Simulation summary

At the PBEsol+DMFT level, NbTi2O6 (niobium titanium oxide) (space group P4_2/mnm, tetragonal) shows a largest lasting moment of a d shell in the paramagnet of 0.202 μB, a largest instantaneous moment of a d shell of 1.398 μB and a mass enhancement of the quasiparticles of 1.266. At the PET-OMat-S (machine-learned potential) level, intermetallic VRh (space group P4/mmm, tetragonal) (+1% uniaxial strain parallel to [100]) shows an energy relative to the unstrained cell of 1.159 meV/atom and a uniaxial stress, positive in tension of 2.751 GPa. According to GGA-PBEsol, NdAlH6 (space group R-3m) (remark: not the ground state) has an energy of formation of -0.34 eV per atom. According to HSEsol, LiMgLa2Co2Si4 (space group C222) has a calculated band gap of 0.00 eV. According to PET-OMat-S (machine-learned potential), intermetallic PdNiAu6 (space group I4/mmm, tetragonal) has an energy of formation of -0.01 eV per atom. According to r²SCAN, Cu2GeSe2Te (space group Imm2, orthorhombic) has a volume of 23.2 Å³ per atom. According to r²SCAN+rVV10, carbon dioxide (CO2) (space group P4_2/mnm, tetragonal) (remark: without LO-TO splitting) has a top optical phonon of 2365 cm⁻¹. Measurements on CO2 (alpha-CO2 (cubic), Pa-3) find a highest zone-centre phonon of 2344 cm⁻¹ (film, 65 K, infrared transmission spectroscopy). At the HSE level, CdGaSbS (space group R3m, rhombohedral) (biaxially strained by +3% in the (11-20) plane) shows a calculated band gap of 0.42 eV. According to GGA-PBEsol, disodium oxide (Na2O) (space group Pnma, orthorhombic) has a volume of 13.2 Å³ per atom. Experiment gives Na2O (Fm-3m) a volume of 14.25 Å³/atom (diffraction). At the MACE-MPA-0 (machine-learned potential) level, intermetallic NiPdTi2 (space group Pm, monoclinic) (remark: doubtful) shows an energy of formation of -0.42 eV per atom. At the HSE level, intermetallic V2Mo3 (space group R-3m, rhombohedral) shows a volume of 14.4 Å³ per atom. According to GGA-PBEsol, BeAl2SiN4 (space group I-42m) has a volume of 9.4 Å³ per atom. According to GGA-PBEsol, Fe2P-type dipalladium silicide has a density of states within about 0.2 eV of the Fermi level of 0.205 states/eV per atom. According to GGA-PBEsol, CaO6Br2 (space group C2/c) (remark: doubtful: two programs disagree under PBEsol) has a mean electron mass of 0.98 electron masses. According to SevenNet-0 (machine-learned potential), ScGaB2O6 (space group R-3) has a bulk modulus of 162 GPa. According to HISS, TiVMo2N2 (titanium vanadium molybdenum nitride) (space group Amm2, orthorhombic) has a calculated band gap of 0.00 eV.